DFT results

monoclinic NaPSe3 (C2/m, monoclinic) by HSE06 hybrid DFT → computed direct band gap 2.443 eV
rhombohedral Zn2Pt3 (R-3m, rhombohedral), (10-11) facet, 7.3 Å film by r2SCAN meta-GGA → γ_surf 1.8 J/m^2
MoRh3Zn2 (P4/mmm), (110) surface, 6.0 Å film by optB88-vdW → vacuum work function 4.5 eV
Ir2CoNi (I4/mmm), Fe substituting for Ni, 1 in 8 by HISS → max. atomic spin moment ms 3.546 μ_B
monoclinic ordered Mg0.2Zn0.8Se0.2Te0.1S0.7 (Pm, monoclinic) by HSE06 hybrid DFT → computed electronic band gap 2.0 eV
orthorhombic Ni3Co4 (Immm, orthorhombic), (110) facet, 6.0 Å film by r2SCAN meta-GGA → computed electronic band gap 0.0 eV
monoclinic In2Cs2As2O (C2/m, monoclinic), (010) facet, 8.7 Å film by HSEsol → computed electronic band gap 1.5 eV
tetragonal In2Pd4La (I4/mmm, tetragonal), (101) facet, 4.4 Å film by r2SCAN meta-GGA → mean density of states in a window of roughly ±0.2 eV centred on EF 0.592 states/eV per atom
MgZnIn, (11-20) film, about 9 Å thick, with Sn for the outermost In by HSE06 hybrid DFT → computed electronic band gap 0.0 eV
FeSb2O6 (P42/mnm), (100) surface, 9.4 Å film by PET-OMat-S (machine-learned potential) → γ_surf 1.1 J/m^2
monoclinic Au6Pd2Hf (C2/m, monoclinic) by HSE06 hybrid DFT → mean density of states in a window of roughly ±0.2 eV centred on EF 0.270 states/eV per atom
Ge4Sn3Si3C6 (Cm) by r2SCAN meta-GGA → cell volume per atom 15 Å³/atom
monoclinic PtZr2Ge (P21/m, monoclinic), (010) facet, 3.9 Å film by DFT (PBEsol) → γ_surf 1.9 J/m^2
cubic CaSiO3 perovskite (Pm-3m), Re substituting for Si, 1 in 8 by BLYP → substitution energy E_sub 4.7 eV
trigonal ZnCdMgSe3 (P3m1, trigonal), (11-20) facet, 8.3 Å film by HSE06 hybrid DFT → computed direct band gap 2.832 eV
Sn3Cu2, film with its surfaces parallel to the (0001) planes, about 13 Å thick, with In for the outermost Sn by HSE06 hybrid DFT → vacuum work function 4.0 eV
η-trimanganese dinitride (I4/mmm, tetragonal) by HSE03 → max. atomic spin moment ms 3.817 μ_B; vs lab value: ordered moment 3.4 μB (for Mn, 11 K, neutron powder diffraction)
monoclinic MnBaAs2O8 (C2/m, monoclinic), (100) facet, 12.1 Å film by DFT (PBEsol) (remark: not the ground state) → γ_surf 1.0 J/m^2
monoclinic Mo3TaSe4Te4 (Cm, monoclinic), neutral oxygen interstitial, 24-atom cell by HISS → mean density of states in a window of roughly ±0.4 eV centred on EF 0.138 states/eV per atom
orthorhombic thallous triiodide (Pnma, orthorhombic) by HSE06 hybrid DFT → E_f -0.5 eV/atom
monoclinic HgAg4Ge2S7 (Cc, monoclinic), oxygen dopant on a sulfur site (site 2 of 7), 1 in 14 by M05-2X → computed widest DOS gap near the Fermi level EF 4.067 eV, computed electronic gap between occupied and empty levels 4.067 eV
ZrLu2O5, film with its surfaces parallel to the (001) planes, about 11 Å thick (on the ordered crystal's own axes), with Sc for the outermost Lu by HSE12s+SOC → computed electronic band gap 5.2 eV
triclinic trisilver arsenate (P-1, triclinic), neutral oxygen vacancy (site 3 of 4), 32-atom cell, from the pure elements by HSE06 hybrid DFT (remark: doubtful: it includes the strain energy of another functional's geometry) → ΔEf 1.6 eV
Hf4SSe3Te4 (Pm), Ta substituting for Hf (site 3 of 4), 1 in 8 by rVV10 → substitution energy E_sub 1.9 eV